Simulation summary

InSbSSe2 (P3m1)
functional: r2SCAN+rVV10
volume: 25 Å³/atom

hexagonal lanthanum oxysulfide, +4.5% (0001) biaxial strain, out-of-plane dimension fixed
functional: DFT (LDA)
remark: without LO-TO splitting
highest zone-center phonon frequency: 418 cm-1

Ta₄MoIr₃ (I4/mmm, tetragonal)
functional: rev-vdW-DF2
remark: doubtful: it includes the strain energy of another functional's geometry
formation energy: -0.4 eV/atom

Hf3Si3N8 (R3), +4.5% biaxial strain in the (0001) plane, other dimensions held
functional: HSE06@PBE
calculated smallest direct gap: 3.893 eV

Sr₂RuBiO₆ (Fm3̄m, cubic)
functional: MACE-MPA-0 (machine-learned potential)
remark: without LO-TO splitting
highest zone-center phonon frequency: 664 cm-1

Ta3SnC4 (Pm)
functional: DFT-r2SCAN
density of states within about 0.2 eV of the Fermi level: 0.420 states/eV per atom

SrGeOSe2 (P212121)
functional: MACE-MPA-0 (machine-learned potential)
volume: 25 Å³/atom

Pt4Al (I4/m)
functional: DFT-HSE06
calculated band gap: 0.0 eV

ZrCoSi (Pnma, orthorhombic), biaxially strained by -3% in the (100) plane
functional: DFT-HSE06
calculated band gap: 0.0 eV

tetragonal bismuth oxybromide (P4/nmm, tetragonal)
functional: M05
calculated band gap: 4.2 eV
lab value: band gap = 2.75 eV (indirect)

FeCo₂Sn (P4/mmm, tetragonal), biaxially strained by +1.6% in the (001) plane
functional: DFT-r2SCAN
net magnetic moment: 1.5 μB/atom
lab value: FeCo2Sn (Fm-3m): saturation moment per atom = 1.295 μB (film, 5 K, magnetometry)

Cd₃Hg₃SSe₅ (P3m1, trigonal)
functional: Stillinger-Weber (force field)
bulk modulus: 55 GPa

ZrNb₃Ru (R3m, rhombohedral)
functional: WC
density of states within about 0.2 eV of the Fermi level: 0.910 states/eV per atom

gallium dibromide (C2/m, monoclinic)
functional: DFT (LDA)
hole mass (harmonic mean over directions): 0.796 m_e

CoFe₆Ni₇ (P4/mmm, tetragonal)
functional: MEAM (force field)
remark: without LO-TO splitting
highest zone-center phonon frequency: 288 cm-1

hexagonal close-packed nickel
functional: MACE-MPA-0 (machine-learned potential)
volume: 11 Å³/atom
lab value: Ni (Fm-3m): volume = 10.94 Å³/atom (293 K, diffraction)

PtCoNi₄ (Pmmm, orthorhombic)
functional: DFT-PBEsol
volume: 11 Å³/atom

Pb3Cd3S2Se4 (P-3m1)
functional: DFT-HSE06
formation energy: -0.6 eV/atom

V₃GeN₂ (P6₃/mmc, hexagonal)
functional: DFT-r2SCAN
calculated band gap: 0.0 eV

magnesium silicide (Fm3̄m, cubic), [111] axis strained uniaxially by +1.6%
functional: PBEsol+D3(BJ)
energy relative to the unstrained cell: 2.356 meV/atom
uniaxial stress, positive in tension: 1.783 GPa

Hf3C2Sb (P63/mmc), +0.75% biaxial strain in the (0001) plane
functional: AM05
calculated band gap: 0.0 eV

Hf₄V₅ (I4/mmm, tetragonal)
functional: r2SCAN-L
density of states within about 0.2 eV of the Fermi level: 1.499 states/eV per atom
spin polarisation near the Fermi level: -22.73 %
largest spin moment on one atom: 1.720 μB

Fe₃As (Pm3̄n, cubic)
functional: DFT-r2SCAN
volume: 12 Å³/atom

CoCuO₄ (Cmmm, orthorhombic), at the lattice parameters of IrCuO₄
functional: PBEsol+SOC
net magnetic moment: 0.4 μB/atom

Ga3AlN3P (R3m), -0.5% biaxial strain in the (0001) plane
functional: rMGGAC
calculated band gap: 0.6 eV

V₇Li (I4/mmm, tetragonal)
functional: DFT-r2SCAN
volume: 13 Å³/atom

RhCu₂Al₄ (Cmmm, orthorhombic), biaxially strained by -2% in the (001) plane
functional: DFT-r2SCAN
lattice constant a: 5.957 Å
lattice constant b: 7.931 Å
lattice constant c: 4.118 Å
density: 5.769 g/cm³
mean distance to the nearest neighbour: 2.480 Å
shortest distance from Cu to its first shell of neighbours: 2.480 Å

Ru4Pd4Ni (I4/mmm), +3% uniaxial strain along [001]
functional: AM05
calculated band gap: 0.0 eV

C₂H₆Cl₅TaTe (Cmc2₁, orthorhombic), [010]–[001] shear strain: +3.6%
functional: rVV10
energy relative to the unstrained cell: 0.465 meV/atom
shear stress: 0.238 GPa

Ni₂Cu (P3̄m1, trigonal), biaxially strained by -1.5% in the (0001) plane
functional: DFT-PBEsol
net magnetic moment: 0.3 μB/atom

Ge₃Si (P2₁/m, monoclinic), biaxially strained by -2% in the (001) plane
functional: DFT-r2SCAN
volume: 21 Å³/atom

Nb2SC MAX phase (P63/mmc)
functional: DFT-PBEsol
volume: 13 Å³/atom